Calculated properties

Task: estimate the r²SCAN result for orthorhombic NiInGa2 (No. 63).
Answer: volume-normalized absorption cross section of a small nanosphere in water (400–700 nm) 9.9 μm²/μm³ and volume-normalized absorption cross section of a small nanosphere in water (700–1350 nm) 3.0 μm²/μm³

Task: estimate the r²SCAN result for RbLiOs2O8 (C2/m).
Answer: magnitude of e²qQ/h at the Li site 0.068 MHz and frequency of the uppermost Li NQR line 0.034 MHz

Q: What does r²SCAN give for monoclinic Cu3Sn(PO4)4 (No. 6)?
A: The ΔEf is -1.8 eV/atom.

Q: What does r2SCAN+U give for triclinic SrCa7Mn8O21 (No. 1)?
A: The magnetic polarization J is 0.80 T and the electron spin polarisation at εF is 100 %.

Q: What does r2SCAN+U+rVV10 give for monoclinic CsWOBr4 (No. 5)?
A: The shortest W–O bond length is 1.75 angstrom, the shortest W–Br bond length is 2.51 angstrom and the shortest Cs–Br bond length is 3.53 angstrom.

Q: What does r2SCAN+rVV10 give for trigonal Sn2Sb2Te5 (No. 164)?
A: The mean atomic volume is 33 Å³ per atom.

Q: What does r²SCAN give for Hf2Zr3 (C2/c)?
A: The hafnium 5d occupation number per atom is 3.0, the barycentre of the filled part of the Hf 5d band referenced to the Fermi energy is -1.63 eV, the zirconium 4d occupation number per atom is 3.1 and the barycentre of the filled part of the Zr 4d band referenced to the Fermi energy is -1.64 eV.

Task: estimate the GW (G0W0 from r2SCAN) result for tetragonal BaZrN2 (No. 129).
Answer: calculated direct band gap 2.21 eV, quasiparticle residue at the top of the valence band 0.75, spectral weight of the quasiparticle peak at the CBM 0.79, calculated electronic band gap Eg with SOC included 2.15 eV and calculated lowest direct bandgap including spin-orbit interaction 2.15 eV
Measurements on it find a smallest direct gap of 1.99 eV (298 K, diffuse reflectance) and a band gap of 1.97 eV (polycrystal, optical absorption edge).

Task: estimate the r²SCAN result for Sr2PtCu3Sn4 (P-4m2).
Answer: calculated electronic band gap Eg with SOC included 0.00 eV

Task: estimate the r²SCAN result for tetragonal Ti2Pt2Cu (No. 127).
Answer: magnitude of e²qQ/h at the Cu site 27.7 MHz and frequency of the uppermost Cu NQR line 13.8 MHz

Q: What does r²SCAN give for Ti4Sb2P (Pbam)?
A: The avg. Bader charge (Ti) is 1.21 e, the avg. Bader charge (Sb) is -1.42 e and the avg. Bader charge (P) is -1.99 e.

Task: estimate the r²SCAN result for tetragonal Ba2Mg4InSi3 (No. 115).
Answer: bare Drude plasma energy 3.57 eV, minimum unscreened ħω_p over polarizations 0.80 eV, energy of the lowest plasmon mode 11.61 eV, solar-weighted absorptance of an optically thick sample 52 %, fraction of daylight transmitted by a 10-nm-thick film 27 % and hyperbolic spectral bandwidth Δ(ħω) 0.49 eV

Task: estimate the r2SCAN+rVV10 result for tetragonal Cs2TaI2Cl4 (No. 139).
Answer: net magnetic moment μ 0.1 Bohr magnetons per atom

Q: What does r2SCAN+rVV10 give for tetragonal Cs2HgTe2 (No. 139)?
A: The ΔEf is -0.9 eV/atom.

Task: estimate the r²SCAN result for triclinic CdP4O11 (No. 2).
Answer: C44 23.0 GPa, C55 22.2 GPa, C66 15.4 GPa, C14 3.2 GPa, C15 -1.3 GPa and C16 0.3 GPa

Task: estimate the r2SCAN+rVV10 result for monoclinic RhAuBi4 (No. 15).
Answer: shortest Rh–Bi bond length 2.78 angstrom and shortest Au–Bi bond length 2.94 angstrom

Task: estimate the r²SCAN result for monoclinic CaAcTcN4 (No. 11).
Answer: energy separation ΔE to the next valence band 0.26 eV

Task: estimate the r2SCAN+U result for SrFe2(P2O7)2 (P-1).
Answer: Pugh ratio (K/G) 1.68, longitudinal sound velocity 6.23 km/s, speed of sound (transverse waves) 3.59 km/s, Debye-averaged speed of sound 3.99 km/s, Debye temperature TD 515 K and minimum lattice thermal conductivity κ_min 1.4 W m⁻¹ K⁻¹

Q: What does r2SCAN shifted to the HSE06 gap+SOC give for tetragonal KBi4F13 (No. 82)?
A: The n⊥c (λ = 589 nm) is 1.81 and the c-axis refractive index at 589 nm is 1.82.

Task: estimate the r²SCAN result for tetragonal SrCu6P2 (No. 123).
Answer: hyperbolic spectral bandwidth Δ(ħω) 0.00 eV and average interband dielectric loss factor ε″ over the 800–2500 nm band 15

Q: What does HSE06 give for monoclinic Mn3SiS2F6 (No. 5)?
A: The calculated Eg is 4.0 eV.

Q: What does r2SCAN+SOC give for monoclinic FrBeCl3 (No. 12)?
A: The valence-band spin splitting Δv is 0.00 meV, the α (VB spin splitting) is 0.00 eV Å, the spin-splitting energy ΔE (CB) is 0.00 meV and the linear spin-splitting coefficient of the conduction band is 0.00 eV Å.

Q: What does r2SCAN+rVV10 give for rhombohedral Ba3Al3As5 (No. 167)?
A: The bulk modulus is 40 GPa.

Task: estimate the r²SCAN result for hexagonal Cu3Zn4 (No. 176).
Answer: ρλ figure of merit along the worst transport axis 9.34 ×10⁻¹⁶ Ω m²

Task: estimate the r2SCAN+rVV10 result for monoclinic niobium trisulfide (No. 14).
Answer: mean Bader atomic volume of niobium 12.2 Å^3 and mean Bader atomic volume of sulfur 21.6 Å^3

Q: What does r²SCAN give for tetragonal LaPd2GaSi (No. 129)?
A: The imaginary part of the interband dielectric function at 0.5 eV is 92, the imaginary part of the interband dielectric function at 0.75 eV is 44, the imaginary part of the interband dielectric function at 1 eV is 24, the imaginary part of the interband dielectric function at 1.25 eV is 18, the imaginary part of the interband dielectric function at 1.5 eV is 15 and the imaginary part of the interband dielectric function at 2 eV is 12.

Q: What does r2SCAN+rVV10 give for monoclinic Na2CeCu2Te4 (No. 12)?
A: The ΔEf is -0.9 eV/atom.

Q: What does r²SCAN give for tetragonal Hf3Ru2Ag (No. 123)?
A: The ε′(633 nm) is 1.8 and the imaginary part of the dielectric function at 633 nm is 20.

Task: estimate the r²SCAN result for orthorhombic ScZrCu6 (No. 25).
Answer: C11 209 GPa, C12 88.7 GPa, C13 102 GPa, C22 189 GPa, C23 111 GPa and C33 184 GPa

Task: estimate the r²SCAN result for cubic ScMgPtAg (No. 216).
Answer: unscreened plasma frequency 6.09 eV, RMS Fermi velocity 6.82 ×10⁵ m/s and ρ0 × λ 9.38 ×10⁻¹⁶ Ω m²

Task: estimate the r2SCAN+SOC result for orthorhombic vanadium disulfide (No. 42).
Answer: magnetocrystalline anisotropy K 0.0032 MJ/m³ and magnetic anisotropy energy (MAE) 0.0011 meV per magnetic atom

Task: estimate the r²SCAN result for monoclinic PdCu4Ge (No. 12).
Answer: palladium electric field gradient (Vzz) 5.43 ×10²¹ V/m², palladium electric field gradient (EFG) asymmetry parameter 0.36, magnitude of e²qQ/h at the Pd site 86.7 MHz, frequency of the uppermost Pd NQR line 25.4 MHz, germanium electric field gradient (Vzz) 3.08 ×10²¹ V/m² and germanium electric field gradient (EFG) asymmetry parameter 0.96